DFT results

Formula & Space group & Case & Theory & Atomic volume [Å³/atom] & observed \\
\hline
tetragonal strontium acetylide & #139 & (110)-plane biaxial strain: +2.4% & r²SCAN & 19.9 & unstrained SrC2 (I4/mmm): volume 19.09 Å³/atom (diffraction) \\
tetragonal Al$_6$CuCa & #123 & - & MACE-MPA-0 (machine-learned potential) & 18.9 & - \\
rhombohedral ScGeSbSe$_4$ & #160 & - & LDA & 23.3 & - \\
rhombohedral GaHgSbTe & #160 & - & PBEsol & 31.3 & - \\
Ga2AlNP2 & P3m1 & - & PET-OMAD-S+D3(BJ) (machine-learned potential) & 16.6 & - \\
orthorhombic Pd$_2$NiTi$_3$Ge$_3$ & #38 & under uniaxial strain of +4.5% in the [100] direction & HSE06 & 15.0 & - \\
tetragonal ordered Mg$_{0.5}$Zn$_{0.5}$O & #141 & - & OFR2 & 9.5 & - \\
CaCd7O8 & P3m1 & - & SevenNet-l3i5 (machine-learned potential) & 17.2 & - \\
Cu2CaGeTe4 & I-42m & - & r²SCAN & 30.4 & - \\
monoclinic HfCaK$_2$S$_4$ & #10 & - & HSE06 & 24.7 & - \\
orthorhombic HgCaSrP$_2$ & #36 & - & PET-MAD-S 1.6 (machine-learned potential) & 24.8 & - \\
orthorhombic Pt$_3$Mo & #59 & (100)-plane biaxial strain: -0.8% & MEAM (force field) & 14.8 & - \\
monoclinic MnPdSrSiGe & #5 & - & r²SCAN & 19.3 & - \\
palladium (Pd) & - & (111)-plane biaxial strain: -1.5% & optB86b-vdW & 14.7 & unstrained Pd (Fm-3m): volume 14.71 Å³/atom (diffraction) \\
BiSO & I4/mmm & - & MACE-MPA-0 (machine-learned potential) & 19.0 & - \\
4H-SiC & P63mc & -1% biaxial strain in the (10-10) plane & r²SCAN & 10.1 & unstrained SiC (27-layer polytype, R3m): volume 10.34 Å³/atom (diffraction) \\